Simulation summary

PBE run on hexagonal intermetallic NbAl2 (P6422), at 4.5 GPa finished: average DOS within approximately ±0.2 eV of the Fermi level = 0.801 states/eV per atom
PBE+U run on tetragonal vanadium tantalum oxide VTaO4 (P-4m2) finished: net magnetic moment μ = 0.3 μ_B/atom
PBE run on Co10In3Ga2Si (Pm) finished: net magnetic moment μ = 0.6 μ_B/atom
LAK run on hexagonal-diamond Ge (P63/mmc), +3.6% biaxial strain in the (0001) plane, other dimensions held (remark: without LO-TO splitting) finished: highest Γ-point phonon frequency = 268 1/cm [experimental value: unstrained Ge (4-layer polytype, P63/mmc): highest zone-centre phonon = 299 cm⁻¹ (powder, Raman)]
PET-OMat-S (machine-learned potential) run on monoclinic sodium scandium zinc phosphide NaScZn4P4 (P2/m) finished: average volume per atom = 18 Å³/atom
PBEsol run on trigonal ordered Mg0.25Zn0.75S (P3m1) finished: unit cell dimension a = 3.833 Å, length of lattice vector c = 12.59 Å, crystallographic density Dx = 3.614 g/cc, mean NN distance = 2.333 Å
PBEsol run on NiAs-type MoN, +1.5% uniaxial strain along [11-20] finished: average DOS within approximately ±0.2 eV of the Fermi level = 0.466 states/eV per atom, mean carrier speed at the Fermi energy = 6.908 10⁵ m/s, ΔE vs. the undeformed cell = 3.125 meV atom⁻¹, stress along the uniaxial loading direction (positive for tension) = 7.257 GPa
PBEsol run on orthorhombic O1 Ta1 Te1 (Pmn21), at 5 GPa finished: average DOS within approximately ±0.2 eV of the Fermi level = 0.579 states/eV per atom
PBEsol run on rock-salt PbSe finished: compression modulus = 54 GPa [experimental value: bulk modulus = 50 GPa]
PBEsol run on monoclinic Ge2 Ni3 Ru1 Si2 (Pm), -2% biaxial strain in the (001) plane finished: d_max from Ge to its first coordination shell = 2.664 Å, out-of-plane strain normal to (001) = 1.975 %
PBE+D3(BJ) run on monoclinic Br1 Cd1 In1 S2 (C2/m) (remark: doubtful: it includes the strain energy of another functional's geometry) finished: E_f = -0.8 eV per atom
Tersoff (force field) run on orthorhombic ordered Si0.5Ge0.5 (Imm2), -1.5% biaxial strain in the (001) plane finished: average volume per atom = 22 Å³/atom
PBE+D3(BJ) run on hexagonal Mo1 Se1 Te1 (P-6m2) finished: lowest optical phonon frequency at Γ (imaginary shown as negative) = 30.89 1/cm
r2SCAN run on hexagonal zinc oxide ZnO (P63/mmc) (remark: doubtful: it includes the strain energy of another functional's geometry) finished: E_f = -1.4 eV per atom [experimental value: ZnO (P63mc): formation enthalpy = -348 kJ/mol (298 K)]
r2SCAN+rVV10 run on rhombohedral S1 Sb2 Te2 (R3m), at 6 GPa finished: average volume per atom = 26 Å³/atom
MACE-MPA-0 (machine-learned potential) run on trigonal lithium iron sulfide LiFeS2 (P-3m1) finished: average volume per atom = 14 Å³/atom